Compound & Symmetry & Case & measured & Functional & Remark & Result \\
\hline
rock-salt aluminium arsenide & Fm$\bar{3}$m, cubic & - & AlAs (F-43m): volume 22.67 Å³/atom (diffraction) & rev-vdW-DF2 & - & volume 18.6 Å³ per atom \\
Cs2ThBr2I4 & C2/m & - & - & DFT (PBEsol) & - & mean electronic relative permittivity 3.734; long-wavelength refractive index (mean over directions) 1.932 \\
hcp Ag & P63/mmc & - & Ag (Fm-3m): plasma energy 9.2 eV (optical constants), plasma energy 9.1 eV (Drude, interband term separate), plasma energy 9.2 eV (Drude fit with constant interband permittivity) & r2SCAN meta-GGA & - & density of states within about 0.4 eV of the Fermi level 0.265 states/eV per atom; highest zone-centre vibration of the computed cell 166.6 cm⁻¹; Drude plasma energy (mean over directions) 9.225 eV; Drude plasma energy (in the basal plane) 9.210 eV; Drude plasma energy (along c) 9.255 eV; resistivity times mean free path, ρλ (mean over directions) 8.470 10⁻¹⁶ Ω m² \\
MoGeO$_{2}$ & C2/m, monoclinic & - & - & DFT-LDA & doubtful & density of states within about 0.2 eV of the Fermi level 0.337 states/eV per atom \\
zinc fluorozirconate & R$\bar{3}$, rhombohedral & -0.8% [0001] uniaxial strain & - & HSE06 hybrid DFT & - & theoretical smallest direct gap 8.769 eV \\
GaAl$_{3}$N$_{3}$Sb & Cm, monoclinic & - & - & r2SCAN+SOC & - & theoretical band gap 0.00 eV \\
SrMgCu & P4/nmm, tetragonal & - & - & DFT (PBEsol) & without LO-TO splitting & highest zone-center phonon 251 cm⁻¹ \\
KYS$_{2}$ & P$\bar{3}$m1, trigonal & - & KYS2 (R-3m): volume 25.54 Å³/atom (293 K, diffraction) & SCAN & - & volume 26.0 Å³ per atom \\
CaZnPH & R$\bar{3}$m, rhombohedral & - & - & B3PW91 & - & theoretical smallest direct gap 3.398 eV \\
MgZn3S2Te2 & R3m & - & - & r2SCAN meta-GGA & - & hole mass (harmonic mean over directions) 0.355 m_e \\
Sr2CoAuP2 & P-6m2 & - & - & MGGAC & - & density of states within about 0.2 eV of the Fermi level 0.539 states/eV per atom \\
RhNiAl$_{2}$ & Fm$\bar{3}$m, cubic & - & - & r2SCAN meta-GGA & - & density of states within about 0.2 eV of the Fermi level 0.591 states/eV per atom; mean Fermi velocity 5.027 10⁵ m/s \\
In$_{2}$AlN$_{3}$ & P3m1, trigonal & -1.5% [0001] uniaxial strain & - & DFT (PBEsol) & - & volume 13.6 Å³ per atom \\
ordered In$_{0.4}$Al$_{0.6}$N & R3m, rhombohedral & at p = 15 GPa & - & HSE06 hybrid DFT & - & theoretical smallest direct gap 2.288 eV \\
Pt$_{7}$Ag & Fm$\bar{3}$m, cubic & - & - & GFN1-xTB (tight binding) & - & volume 17.3 Å³ per atom \\
Zn$_{2}$Si & Fm$\bar{3}$m, cubic & under biaxial strain of -1% in the (001) plane & - & DFT (PBEsol) & - & theoretical band gap 0.00 eV \\
SrIr$_{5}$ & P6/mmm, hexagonal & - & - & r2SCAN meta-GGA & doubtful & resistivity times mean free path, ρλ (in the basal plane) 8.490 10⁻¹⁶ Ω m² \\
CaMg$_{7}$Se$_{8}$ & F$\bar{4}$3m, cubic & - & - & MS2 & doubtful: it includes the strain energy of another functional's geometry & formation energy -1.40 eV per atom \\
D019 Ni$_{3}$Sn & - & - & - & PBEsol+DMFT & - & largest lasting moment of a d shell in the paramagnet 0.082 μB; largest instantaneous moment of a d shell 0.984 μB; mass enhancement of the quasiparticles 1.507 \\
Ca$_{2}$NI & P6$_{3}$/mmc, hexagonal & under biaxial strain of +1% in the (10$\bar{1}$0) plane & - & DFT (PBEsol) & without LO-TO splitting & highest zone-center phonon 459 cm⁻¹ \\
Pb$_{4}$AsI$_{5}$ & C2/m, monoclinic & - & - & HSE06 hybrid DFT & - & volume 40.8 Å³ per atom \\
MnFe$_{2}$Pt$_{3}$ & P2/m, monoclinic & - & - & PBEsol+DMFT & not the ground state & theoretical band gap 0.00 eV \\
Ba$_{2}$SrO$_{3}$ & Immm, orthorhombic & - & - & r2SCAN meta-GGA & doubtful & hole mass (harmonic mean over directions) 0.978 m_e \\
Ca$_{2}$AuPd & P4/mmm, tetragonal & - & - & MACE-MPA-0 (machine-learned potential) & - & bulk modulus 52 GPa \\